DFT results

Ga2TaSbO8 (C2/c)
functional: an optimally tuned hybrid (PBE-based, with a spin-orbit correction)
computed Eg^dir − Eg (optimally tuned hybrid): 0.00 eV

RbMoS2 (P21/m)
functional: r2SCAN
theoretical density: 4.64 g/cc
ΔE vs. competing phases: 126 meV per atom
cohesive energy per atom: 4.03 eV/atom

Zr2BeB3 (R-3)
functional: r2SCAN
theoretical density: 5.65 g/cc
ΔE vs. competing phases: 10 meV per atom
cohesive energy per atom: 6.49 eV/atom
D(EF): 0.23 per eV per atom

HfSn2O4 (P4_2/mbc)
functional: r²SCAN, with faces that a learned potential relaxed and DFT didn't
formation energy of a 5 nm nanoparticle from MLIP-relaxed slabs (no DFT relaxation): -2.266 eV/atom

Bi2Mg4O9 (P-3c1)
functional: r2SCAN
computed band gap: 1.9 eV

Mn2TiO5 (Cmcm)
functional: r²SCAN+U
highest magnetic moment on any atom: 3.28 μ_B
μ_0M_s: 0.00 T
energy change from FM to the most stable non-FM ordering: -31 meV per magnetic atom

PtGeSe (P213), elements: metals
functional: r2SCAN
lowest energy change on exchanging the positions of two dissimilar atoms: 4.15 eV

ScTa4C4 (310) surface (I4/m)
functional: r2SCAN
surface energy γ: 2.1 J/m2

IrInSn (F-43m)
functional: r2SCAN
theoretical density: 11.07 g/cc
ΔE vs. competing phases: -2 meV per atom
cohesive energy per atom: 4.55 eV/atom
D(EF): 0.50 per eV per atom

MgNb2O4 (Pbcn)
functional: PBEsol
magnetic moment: 0.0 μB per atom

Ra2N (P6_3mc)
functional: r²SCAN+rVV10
sliding energy barrier: 0.06 meV Å⁻²
sliding energy barrier (higher value if there are two interlayer gaps): 0.06 meV Å⁻²

SmBr3 (Cmcm)
functional: r²SCAN+rVV10
volume: 29 Å³/atom

NaSb3O8 (P2_1/c)
functional: HSE06
computed band gap: 2.7 eV

NbMo7 (P4/mmm)
functional: r2SCAN
E_form: -0.1 eV/atom

Cs3Bi7O9Te3 (P6_3), compare: mixture
functional: BEEF-vdW
BEEF-vdW formation energy: -1.089 eV/atom
BEEF-vdW ensemble standard deviation of the formation energy: 0.127 eV/atom
ensemble uncertainty of the reaction energy for formation from the competing phases: 27 meV per atom
fraction of the ensemble in which it is lower in energy than the mixture of competing phases: 13 %

kyanite (Al2SiO5) (P-1)
functional: r2SCAN
volume: 9 Å³/atom
experiment: volume 9.19 Å³/atom (diffraction)

YHf2WRe5 (Cmcm)
functional: r2SCAN
volume: 18 Å³/atom

X2-yttrium orthosilicate (C2/c), carriers: electrons
functional: HSE06
smallest vertical energy difference, up to 5 eV, between the electron band and the next band near the conduction band edge in HSE06: 0.44 eV

Sc3RhO6 (R-3), ion: Cu, by: interstitial, directions: 1
functional: r²SCAN (on a learned potential's structures, which DFT didn't relax again where its forces were small, with any size correction from that potential's own relaxations)
Em (Cu_i, lowest-barrier path): 1.12 eV

CaNb2O4 (Cmcm), (131) surface
functional: r2SCAN
surface energy γ: 1.2 J/m2

Ba4Sb2Te (Cc)
functional: r²SCAN+rVV10
G: 19 GPa
E-modulus: 48 GPa

Ca4Ge3Si(BO3)8 (P-1)
functional: HSE06
computed band gap: 6.8 eV

W3TeSe5 (Cmc21)
functional: r²SCAN+rVV10
volume: 22 Å³/atom

V2B2C (R-3m)
functional: r2SCAN
bulk modulus B: 264 GPa

GdYBi16As6Te18 (P1)
functional: r²SCAN+rVV10
remark: with spin-orbit coupling
ΔE vs. competing phases: 100 meV per atom

LaPd4AuSi (P4/mmm)
functional: r2SCAN
theoretical density: 10.54 g/cc
ΔE vs. competing phases: 145 meV per atom
cohesive energy per atom: 4.72 eV/atom
D(EF): 0.34 per eV per atom

HfPd4PtPb2 (001) surface (I4/mmm)
functional: r2SCAN
electron work function: 4.2 eV

Lu2AcS4 (Cmcm), (131) surface
functional: r2SCAN
surface energy γ: 0.8 J/m2

NiPt3 (P-1)
functional: r2SCAN
volume: 14 Å³/atom

WMoTe4 (10-13) surface (P-6m2)
functional: r²SCAN+rVV10
remark: may be polar
surface energy γ: 0.8 J/m2

Ga2Mo3O12 (gallium molybdate) (Pbcn)
functional: r²SCAN+U
volume: 16 Å³/atom

LiAlCr2V2O8 (Imm2)
functional: r²SCAN+U
bulk modulus B: 172 GPa